Q: What does PBEsol give for the (100) surface plane of W-Mo compound W6Mo (No. 69) (film thickness 7.9 Å)?
A: The work function Φ is 4.41 eV.

Task: estimate the TASK result for GaAl5P6 (gallium aluminum phosphide) (No. 115).
Answer: calculated maximum gap around the Fermi energy 2.460 eV and calculated energy of the lowest unoccupied state relative to the highest occupied state 2.460 eV

Task: estimate the HSE06+D3 result for a sheet of Mg2VI6 (P-31m) (2 layers).
Answer: cleavage energy Ecl 0.15 J/m²

Q: What does HSE06 give for a neutral S-on-Se antisite (site 4 of 4) in SnGe2SSe2 (No. 1) (cell size N_atoms = 36) (remark: doubtful: the k-points may have missed a band edge, or a crossing of bands)?
A: The calculated energy of the lowest unoccupied state relative to the highest occupied state is 0.177 eV.

Q: What does PBEsol give for the (100) surface of Ta2WB2 (P4/mbm) (18.2 Å film)?
A: The DOS near EF (about ±0.2 eV) is 0.380 states/eV per atom.

Q: What does PBEsol give for an Ag-on-Ru substitution in Ru-Ni-Cu compound RuNiCu (No. 156) (on 1 of 9 sublattice sites) (remark: doubtful)?
A: The substitutional energy is 0.59 eV.

Q: What does B1WC give for 1T-titanium(IV) sulfide (No. 164)?
A: The calculated maximum gap around the Fermi energy is 0.622 eV and the calculated energy of the lowest unoccupied state relative to the highest occupied state is 0.622 eV.
Experimentally, TiS2 (P-3m1) has a band gap of 0.3 eV (give or take 0.1, an indirect gap, at an unstated temperature, by angle-resolved photoemission, on a nearly stoichiometric sample).

Task: estimate the PBEsol result for a vanadium-on-Mn substitution in Mn-Ir-Co compound MnIr2Co (No. 123) (on 1 of 8 sublattice sites).
Answer: substitutional energy -1.13 eV